Calculations on C20Cl14N4 (space group P-1) (at 3 GPa) with HSE06+D3(BJ) yield a computed E_gap of 1.96 eV. With r2SCAN+D3(BJ), we obtain for Hf2ZrSe4Te2 (space group C2/m) a volume per atom of 27.4 Å3/atom. Measurements on Co1 Ge1 Mn1 (hexagonal Ni2In-type, P63/mmc) find an ordered moment of 2.4 μB (for Mn, NMR). Calculations on hexagonal Co1 Ge1 Mn1 (space group P63/mmc, No. 194) (-2.25% [11-20] uniaxial strain, lateral dimensions fixed) with r²SCAN yield a density of states N(E) averaged over approximately E_F ± 0.2 eV of 0.415 states/eV per atom, an electron spin polarization in an energy window around E_F of -5.65 % and a highest spin moment of any atom of 3.617 Bohr magnetons. Experiment gives SnS2 (P-3m1) a band gap of 2.31 eV. With HSE06+D3, we obtain for SnS2 (space group P21/c) a computed E_gap of 3.05 eV.